Calculated properties

DFT-r2SCAN run on Ni2AuGa (No. 123), +2.4% biaxial strain in the (001) plane, other dimensions held (remark: without LO-TO splitting) finished: highest zone-center phonon = 213 cm-1
DFT-r2SCAN run on OsPt4 (No. 87) (remark: without LO-TO splitting) finished: highest zone-center phonon = 182 cm-1
DFT-r2SCAN run on CsVI3 (No. 194) (remark: not the ground state; without LO-TO splitting) finished: highest zone-center phonon = 225 cm-1
DFT-PBEsol run on Heusler YPd2Sn, at 5 GPa (remark: without LO-TO splitting) finished: highest zone-center phonon = 186 cm-1
HSE12s run on Co2TiSi2 (No. 139) (remark: without LO-TO splitting) finished: highest zone-center phonon = 568 cm-1
DFT-PBEsol run on PtPdIn (C2/m), +1.8% shear strain between [010] and [001] (remark: without LO-TO splitting) finished: highest zone-center phonon = 192 cm-1
DFT (LDA) run on Sc2PbS4 (R-3m) (remark: without LO-TO splitting) finished: highest zone-center phonon = 319 cm-1
DFT-PBEsol run on LaBiAl2O6 (No. 146) (remark: without LO-TO splitting) finished: highest zone-center phonon = 734 cm-1
GAM run on TiRh2Ni (No. 123) (remark: without LO-TO splitting) finished: highest zone-center phonon = 256 cm-1
DFT-PBEsol run on Sr2AlNbO6 (No. 225), +1.6% uniaxial strain along [110], other dimensions held (remark: without LO-TO splitting) finished: highest zone-center phonon = 821 cm-1
PET-MAD-S 1.6 (machine-learned potential) run on Y2GaTe (R-3m) (remark: without LO-TO splitting) finished: highest zone-center phonon = 185 cm-1
optPBE-vdW run on Sc2RhZn (Fm-3m) (remark: without LO-TO splitting) finished: highest zone-center phonon = 234 cm-1
PET-OMat-S (machine-learned potential) run on MoGaO4 (No. 65) (remark: doubtful: it relaxed to a cell whose proportions differ from the given one's by over 8%; without LO-TO splitting) finished: highest zone-center phonon = 765 cm-1
MACE-MPA-0 (machine-learned potential) run on BaAuO2 (No. 194), +3.38% shear strain between [0001] and [11-20] (remark: without LO-TO splitting) finished: highest zone-center phonon = 649 cm-1
PET-OMAD-S (machine-learned potential) run on Ba2CaWO6 (No. 87) (remark: without LO-TO splitting) finished: highest zone-center phonon = 805 cm-1 [experiment: highest zone-centre phonon 834 cm⁻¹ (powder, Raman)]
DFT-PBEsol run on cubic BaF2 (Fm-3m), +0.8% biaxial strain in the (110) plane (remark: without LO-TO splitting) finished: highest zone-center phonon = 242 cm-1 [experiment: unstrained BaF2 (fluorite, Fm-3m): highest zone-centre phonon 240.9 cm⁻¹ (single crystal, 300 K, Raman spectroscopy)]